DFT results

According to HSE06@PBE, AuInS$_3$ (Cc, No. 9) (-1.5% biaxial strain parallel to (001)) has a computed min. direct gap of 2.397 eV.

According to HSEsol, chalcopyrite CdP$_2$Si (keeping the CdSiAs$_2$ lattice) has a computed min. direct gap of 1.876 eV. In the lab, unstrained CdP2Si (I-42d) shows a smallest direct gap of 2.65 eV (298 K).

At the HSE06@PBE level, KBMo2O8 (P-3m1) (at 1.5 gigapascals) shows a computed min. direct gap of 5.208 eV.

According to HSE06 hybrid DFT, ordered W$_{0.5}$Mo$_{0.5}$SeTe (P3m1, No. 156) (uniaxial strain ∥ [1-100]: -2.4%) has a computed min. direct gap of 1.780 eV.

According to B3LYP, K$_4$P$_2$Zn (R-3m, No. 166) has a computed min. direct gap of 2.215 eV.

At the B3PW91 level, ordered RuSn$_{0.25}$Si$_{0.75}$ (R3, No. 146) (remark: doubtful: the step to a band edge, which was taken from another method's bands, may not hold here) shows a computed min. direct gap of 1.055 eV.

At the DFT (PBE) level, NiAs-type BaO (P6$_3$/mmc, No. 194) (+0.5% biaxial strain parallel to (0001)) shows a computed min. direct gap of 2.555 eV. Experimentally, unstrained BaO (NaCl type, Fm-3m) has a smallest direct gap of 3.98 eV (single crystal, 2 K, direct gap at X point).

At the DFT (PBE) level, β-Cl$_4$Re (uniaxial strain ∥ [001]: +2%) shows a computed min. direct gap of 0.353 eV.

According to r2SCAN+rVV10, BiKO$_6$Sn$_2$ (Amm2, No. 38) (uniaxial strain ∥ [010]: +2%) has a computed min. direct gap of 2.292 eV.

At the GW (G₀W₀@PBE) level, F$_3$Lu (P-3m1, No. 164) (uniaxial strain ∥ [0001]: -1.2%) (remark: doubtful) shows a computed min. direct gap of 7.534 eV.

According to PBEsol0, ordered In$_{0.125}$Al$_{0.875}$N (Pm, No. 6) has a computed min. direct gap of 4.459 eV.

At the HSE06@PBE level, ordered Ge$_{0.5}$Si$_{0.5}$O$_2$ (Cmmm, No. 65) (uniaxial strain ∥ [001]: -1.2%) shows a computed min. direct gap of 5.179 eV.

At the PBE+D3(BJ) level, cubic AlLaO$_3$ (Pm-3m, No. 221) shows a computed min. direct gap of 3.626 eV. Experimentally, AlLaO3 (R-3c) has a band gap of 5.6 eV (single crystal, optical measurement).

At the revPBE level, BInN$_3$Sc (Cm, No. 8) shows a computed min. direct gap of 1.866 eV.

At the HSE06@PBE level, Cd$_4$S$_6$Si (Cc, No. 9) (under +3% shear between [010] and [001]) shows a computed min. direct gap of 2.506 eV. In experiments on unstrained Cd4S6Si (monoclinic, Cc), the band gap is 2.75 eV.

At the HSE06@PBE level, ilmenite-type ZnSnO3 (R-3) (+1% biaxial strain in the (0001) plane) shows a computed min. direct gap of 3.257 eV. In experiments on unstrained ZnSnO3 (R-3), the optical gap is 3.7 eV (at an unstated temperature, by optical absorption).

According to HSE06@PBE, ordered InSe$_{0.5}$S$_{0.5}$ (R3m, No. 160) (+1.5% [0001] uniaxial strain, lateral dimensions fixed) has a computed min. direct gap of 1.195 eV.

According to r2SCAN meta-GGA, Cu$_2$O$_4$Zn (I4$_1$/amd, No. 141) (+2% biaxial strain parallel to (110)) has a computed min. direct gap of 0.757 eV.

According to GFN1-xTB (tight binding), B$_2$NP (P3m1, No. 156) has a computed min. direct gap of 1.178 eV.

At the DFT-LDA level, GaP (R-3m, No. 166) (+0.75% biaxial strain parallel to (0001)) shows a computed min. direct gap of 1.015 eV. When unstrained GaP (F-43m) is measured, the smallest direct gap is 2.77 eV (298 K, spectroscopic ellipsometry).

According to mBJ, HfS$_8$Sn$_3$ (R-3m, No. 166) (uniaxial strain ∥ [1-100]: -1.5%) has a computed min. direct gap of 1.522 eV.

According to PBE0@PBE, ZrNBr (Pmmn) (on the lattice of ZrNI) has a computed min. direct gap of 3.724 eV.

According to PBE+D3(BJ), MoSSe (P-6m2, No. 187) (uniaxial strain ∥ [0001]: -1%) has a computed min. direct gap of 0.856 eV.

At the HSE03 level, LuNbO$_4$ (P2$_1$, No. 4) shows a computed min. direct gap of 4.077 eV.

At the r2SCAN meta-GGA level, ordered Al$_{0.75}$In$_{0.25}$N (I4/mmm, No. 139) shows a computed min. direct gap of 4.032 eV.

According to PBE+D3, ordered Ga$_{0.5}$Al$_{0.5}$P$_{0.875}$As$_{0.125}$ (P3m1, No. 156) (+1% [0001] uniaxial strain, lateral dimensions fixed) has a computed min. direct gap of 1.311 eV.

At the HSE06@PBE level, Hg$_3$Mg$_3$SSe$_5$ (Cm, No. 8) (ε$_{biax}$ = +1.5% in the (001) plane, all other strains zero) shows a computed min. direct gap of 1.038 eV.

According to PBE0, GaO$_6$Sc$_3$ (R3, No. 146) (10 GPa) has a computed min. direct gap of 6.861 eV.

At the DFT (PBE) level, ordered CsGeBr$_{1.5}$I$_{1.5}$ (Pmmm, No. 47) (0.5 GPa) shows a computed min. direct gap of 0.456 eV.

At the HSE06@PBE level, Hg2SeTe (P2) shows a computed min. direct gap of 0.917 eV.

At the DFT (PBEsol) level, O$_9$TeW$_2$ (P4/mmm, No. 123) (-1% biaxial strain parallel to (001)) (remark: doubtful: the gap is so narrow that the bands may be crossed or inverted) shows a computed min. direct gap of 1.206 eV.

At the RPBE level, O$_2$Si (Ima2, No. 46) (+1% biaxial strain parallel to (001)) shows a computed min. direct gap of 5.796 eV. In experiments on unstrained O2Si (P42/mnm), the optical gap is 8.75 eV (single crystal, 290 K, optical absorption threshold).